First-principles data

At the vdW-DF3-opt2 level, Nd₂Zr₂O₇ (Fd3̄m, No. 227) shows an a of 10.693 Å. As measured, it has a = 10.683 Å (cubic pyrochlore, 300 K, powder x-ray diffraction).
At the PBE+D3 level, tetragonal NaBH₄ (P4₂/nmc, No. 137) shows an a of 4.237 Å and a lattice parameter c of 5.765 Å. Experiment gives it a = 4.332, c = 5.869 Å (10 K, neutron powder diffraction).
According to vdW-DF2, Ba₃P₃O₁₀Cl (Pca2₁, No. 29) has an a of 14.560 Å, a cell parameter along the b axis of 5.725 Å and a lattice parameter c of 14.461 Å. As measured, it has a = 14.277, b = 5.597, c = 14.159 Å (293 K, diffraction, on the paper's own axes).
At the RPBE level, rhombohedral Bi2Te3 (R-3m) (remark: it relaxed far from the starting structure) shows an a of 4.486 Å and a lattice parameter c of 39.211 Å. In experiments on it, a = 4.376, c = 30.39 Å (trigonal).